Simulation summary

formula & symmetry & case & method & remark & formation energy [eV per atom] & measured \\
\hline
Hf2Si4C5 & R-3m & - & rVV10 & - & -0.17 & - \\
InNbC2 & P3m1 & P3m1 atomic arrangement with 38% mixed pairs & DFT-PBE & doubtful: it includes the strain energy of another functional's geometry & 0.56 & - \\
Ti2PdNiSi4 & Pm & - & PET-OMat-S (machine-learned potential) & - & -0.44 & - \\
B3Al3PSb5 & P3m1 & - & PET-MAD-S 1.6 (machine-learned potential) & - & 0.10 & - \\
ScPb3B3 & R3m & - & DFT-PBEsol & - & 0.68 & - \\
InAl4N5 & R-3m & - & AM05 & - & -1.02 & - \\
ScPb2BiO6 & P4/mmm & - & DFT (LDA) & - & -1.89 & - \\
Ge2Si5C & Pm & - & DFT-PBEsol & doubtful: it includes the strain energy of another functional's geometry & 0.28 & - \\
CuCNSe & R3m & - & DFT-PBEsol & - & 0.29 & - \\
InSc2N3 & P-3m1 & - & DFT-PBEsol & - & -1.32 & - \\
Pb2HfSnO6 & Pmm2 & - & DFT (r2SCAN) & doubtful: it includes the strain energy of another functional's geometry & -2.27 & - \\
NbPtS4 & P2/m & - & PBE+D3(BJ) & - & -0.64 & - \\
KBiHf2S6 & P4/mmm & - & DFT-PBE & - & -1.01 & - \\
Sn2Ge4Se3Te3 & Cm & - & MACE-MPA-0 (machine-learned potential) & - & -0.22 & - \\
ZrTe & F-43m & - & DFT-PBEsol & - & -0.04 & - \\
In3B3N5As & P3m1 & - & PET-OMAD-S (machine-learned potential) & - & 0.16 & - \\
HfTa2N3 & P-3m1 & - & DFT-PBE & - & -1.15 & - \\
CsI3 & I4/mmm & - & vdW-DF & - & -1.16 & CsI3 (Pnma): formation enthalpy = -361.9 kJ/mol (298.15 K, National Bureau of Standards evaluation of measurements) \\
Mg3Al & P6_3/mmc & - & DFT-PBEsol & - & 0.01 & - \\
Li2GeMoO6 & R-3 & - & MS2 & - & -2.01 & - \\
Li4YNbO6 & C2 & - & DFT-PBE & - & -2.58 & - \\
PbAl2ZrO6 & I-42m & - & DFT-PBEsol & - & -2.65 & - \\
CoPt3Ni2 & C2/m & - & SevenNet-l3i5 (machine-learned potential) & - & -0.03 & - \\
Ti5SiC6 & P31m & - & DFT (LDA) & - & -0.45 & - \\
W2N & I4_1/amd & - & PET-MAD-S 1.6 (machine-learned potential) & - & -0.10 & W2N (face-centred cubic, Fm-3m): formation enthalpy = -17.2 kcal/mol \\
ErAgOS & I-4m2 & - & DFT-PBE & - & -1.43 & - \\
TaNbS5 & Amm2 & - & SevenNet-0 (machine-learned potential) & doubtful: it relaxed to a cell whose proportions differ from the given one's by over 8% & -0.69 & - \\
ordered In0.6Al0.4N & Imm2 & - & MACE-MPA-0 (machine-learned potential) & - & -0.51 & - \\
Re4S3Se2Te3 & P3m1 & - & PET-OMat-S (machine-learned potential) & doubtful: it includes the strain energy of another functional's geometry & -0.01 & - \\
LaTe2 & Pmmn & - & PBE+D3(BJ) & - & -1.44 & - \\
LaYTi2S6 & Fm-3m & - & RPBE & - & -1.31 & - \\
GaB5N4P2 & Amm2 & - & PET-MAD-S 1.6 (machine-learned potential) & doubtful: it includes the strain energy of another functional's geometry & -0.32 & - \\